wurtzite zinc oxide, P = 6 GPa / PBEsol / volume strain ε_V -3.702 %
face-centered cubic palladium, under biaxial strain of -2% in the (001) plane / r2SCAN / resistivity–mean free path product in the basal plane 4.136 10⁻¹⁶ Ω m² / out-of-plane (c-axis) ρλ product 4.239 10⁻¹⁶ Ω m² / total energy per atom referenced to zero strain 4.977 meV per atom / mean in-plane stress (negative in compression) -2.769 GPa
bcc tantalum, P = 3 GPa / r2SCAN / V/N 17.8 Å3/atom [experiment: Ta (Im-3m) at ambient pressure: volume 18.01 Å³/atom (diffraction)]
B2 ScCd (space group Pm-3m) / AM05 / V/N 21.1 Å3/atom
antifluorite sodium telluride, P = 6 GPa / PET-OMAD-S (machine-learned potential) / average lattice thermal conductivity at 300 K 7.401 W/mK / mean phonon thermal conductivity κ_ph at 300 K, excluding phonon-isotope scattering 7.579 W/mK
Cu (space group Fm-3m), +3% uniaxial strain along [111], other dimensions held / PBE+D3 / resistivity–mean free path product in the basal plane 6.664 10⁻¹⁶ Ω m² / out-of-plane (c-axis) ρλ product 6.727 10⁻¹⁶ Ω m² / total energy per atom referenced to zero strain 7.603 meV per atom / σ (uniaxial, tension positive) 7.086 GPa
SrCd2As2 (space group C2/m) / PET-OMAD-S (machine-learned potential) / V/N 25.0 Å3/atom
rock-salt yttrium monoselenide (space group Fm-3m) / LDA (VWN) / electronic density of states near the Fermi level (within about 0.2 eV) 0.485 states/eV per atom / average Fermi velocity 8.656 10⁵ m/s
NiAgCu2 (space group P4/mmm) / PET-OMat-S (machine-learned potential) / lowest optical phonon frequency at Γ (imaginary shown as negative) 121.9 1/cm
pyrite-type ruthenium ditelluride / PBE / V/N 22.8 Å3/atom [experiment: volume 21.75 Å³/atom (diffraction)]
ordered Zr0.5Hf0.5C (space group P4/mmm) / r2SCAN / electron-phonon resistivity at 300 K 16.3 uOhm cm
cubic boron arsenide (space group F-43m), under biaxial strain of +1.6% in the (111) plane / GW (G0W0@PBE) / calculated direct gap E_g,dir 3.877 eV [experiment: unstrained BAs (F-43m): smallest direct gap 4.12 eV (298 K, ellipsometry)]
boron nitride (space group F-43m) / PBEsol / bulk modulus K 387 GPa [experiment: bulk modulus 369 GPa (cubic)]
L12 Pt3In (space group Pm-3m) / LAK / V/N 17.0 Å3/atom [experiment: volume 15.86 Å³/atom (diffraction)]
AlN (space group F-43m) / PBEsol / a 4.378 Å / density 3.245 g/cc / average nearest-neighbor distance 1.896 Å / average distance between N and its 4 nearest neighbours 1.896 Å [experiment: a = 4.373 Å (zincblende); AlN (hexagonal, P63mc): density 3.26 g/cm³ (theoretical)]
calcium magnesium nitride (space group P-3m1), under biaxial strain of -2.4% in the (0001) plane / PBEsol / strain perpendicular to the (0001) plane 1.663 %